crystal  symmetry  system  method  remark  result  measured
NiPtF6  R-3  +1.5% biaxial strain in the (0001) plane, other dimensions held  LDA+U  -  magnetic moment per atom 0.25 μB per atom  unstrained NiPtF6 (LiSbF6 type, R-3): saturation moment per atom = 0.136 μB (4.2 K, magnetization vs 1/H)
Ge3Si3N8  Cc  -1% biaxial strain in the (100) plane  r2SCAN+D3(BJ)-ATM  doubtful  reciprocal of the direction-averaged inverse hole effective mass 1.459 mₑ  -
NiAsS3  -  sheet, on the lattice of NiPS3  DFT-PBE  -  E_vac − E_F 5.01 eV  -
O6Pb2SnZr  Amm2  -  DFT-r2SCAN  -  calculated energy gap 2.96 eV  -
TaTiW2  P4/mmm  -  DFT-PBE  -  density of electronic states g(E) within roughly 0.2 eV on either side of the Fermi level 1.196 states/eV per atom; mean Fermi speed 4.898 10⁵ m/s  -
N3Sc2Y  I4/mmm  -  PET-MAD-S 1.6 (machine-learned potential)  without LO-TO splitting  top zone-centre optical mode 585 cm⁻¹  -
VSe2 (vanadium diselenide)  Pa-3  under an applied pressure of 3 GPa  DFT-PBEsol  -  magnetic moment per atom 0.95 μB per atom  -
trigonal tellurium  P3_121  biaxially strained by +0.75% in the (11-20) plane  DFT (LDA)  without LO-TO splitting  top zone-centre optical mode 124 cm⁻¹  unstrained Te (P3221): highest zone-centre phonon = 141 cm⁻¹ (Raman at room temperature)
NiPtTe2  P-3m1  uniaxial strain ∥ [1-100]: +1.5%  DFT-PBE  -  volume 20.4 Å^3/atom  -
CHfW  P3m1  -  PET-OMat-S (machine-learned potential)  -  bulk elastic modulus 219 GPa  -
Ta4AlC3  P63/mmc  -1.2% biaxial strain in the (0001) plane  DFT-r2SCAN  -  lattice parameter along the a axis 3.087 Å; c lattice constant 24.37 Å; crystal density 12.99 g/cc; average nearest-neighbour interatomic distance 2.266 Å; shortest Ta–X distance (X in the first shell) 2.156 Å; maximum first-shell Ta–neighbour separation r_max 2.231 Å  unstrained Ta4AlC3 (α, 413 MAX phase, P63/mmc): a = 3.11, c = 24.1 Å; unstrained Ta4AlC3 (β, 413 MAX phase, P63/mmc): density = 13.36 g/cm³ (theoretical density from lattice parameters)
HfTe2 (hafnium ditelluride)  -  sheet  DFT-r2SCAN  -  electron affinity χ 4.74 eV  -
CuGe3Te4  Cmmm  under an applied pressure of 6 GPa  DFT-r2SCAN  -  calculated energy gap 0.00 eV  -
C2CaK2O6  R-3m  -1.5% (0001) biaxial strain, out-of-plane dimension fixed  DFT-PBE  -  low-frequency dielectric constant 6.8  -
EuSe4SiZn  Ama2  +1% (010) biaxial strain, out-of-plane dimension fixed  DFT (LDA)  -  average nearest-neighbour interatomic distance 2.425 Å; shortest Si–X distance (X in the first shell) 2.293 Å; maximum first-shell Si–neighbour separation r_max 2.314 Å  -
ZnSiO3 (zinc metasilicate)  R32  biaxially strained by +2% in the (0001) plane  GW (G₀W₀@PBE)  -  calculated E_g^dir 5.612 eV  -
ordered GaSb0.25As0.75  P3m1  -  GFN1-xTB (tight binding)  -  volume 25.3 Å^3/atom  -
Cl2Mg4NP  I-4m2  -  AM05  -  conduction-band effective mass 0.22 mₑ  -
LiSbTe2  C2  -  MACE-MPA-0 (machine-learned potential)  -  maximum phonon frequency at Γ (simulation cell) 212.1 cm⁻¹; total energy with respect to the P-3m1-ordered phase 4.705 meV atom⁻¹  -
As3P3Pb2Si4  -  sheet  DFT-PBEsol  doubtful  IP 5.28 eV  -
ordered Hf0.6Zr0.4N  C2/m  -  DFT-PBE  -  lattice parameter along the a axis 10.70 Å; lattice parameter b 3.218 Å; c lattice constant 7.915 Å; crystal density 11.04 g/cc; average nearest-neighbour interatomic distance 2.259 Å; β (conventional cell) 119.6 deg  -
InGaN2  P3m1  at 6 GPa  GW (G₀W₀@LDA)  -  calculated E_g^dir 1.184 eV  In0.5Ga0.5N (alloy, wurtzite, P63mc): band gap = 1.75 eV (film, 295 K, optical absorption)
B2CoFe  P2_1/m  -  MACE-MPA-0 (machine-learned potential)  -  volume 7.8 Å^3/atom  -
CuNi2Sn  Ama2  biaxially strained by -2.4% in the (001) plane  DFT-PBEsol  -  volume 12.6 Å^3/atom  unstrained CuNi2Sn (Fm-3m): volume = 13.05 Å³/atom (diffraction)
C7GeSi4  P-6  -  PBE+D3  doubtful: the gap is so narrow that the bands may be inverted  conduction-band effective mass 0.06 mₑ  -
alpha-GeTe  R3m  -  DFT-PBE  -  volume 28.1 Å^3/atom  GeTe (Fm-3m): volume = 27.16 Å³/atom (diffraction)
AsBiCaMg2  P3m1  -  revPBE  -  calculated E_g^dir 0.676 eV  -
B2Fe2Ga  P6_3/mmc  -  DFT-PBE  -  formation energy from the elements -0.21 eV/atom  -
B4CoFe3  Pm  uniaxial strain ∥ [001]: +1%  DFT-PBE  -  maximum first-shell B–neighbour separation r_max 1.800 Å; mean lateral strain ε_lat -0.312 %  -
Co2NiSi6  P-3m1  biaxially strained by -1.2% in the (11-20) plane  MACE-MPA-0 (machine-learned potential)  -  volume 12.9 Å^3/atom  -
wurtzite gallium antimonide  P6_3mc  biaxially strained by +1.2% in the (0001) plane  DFT-PBE  -  volume 30.6 Å^3/atom  -
cubic perovskite BTO  -  -  GW (G₀W₀@LDA)  -  calculated energy gap 3.13 eV  band gap = 3.41 eV (thermal gap from high-temperature equilibrium conductivity (above 600 C), conductivity minimum vs PO2)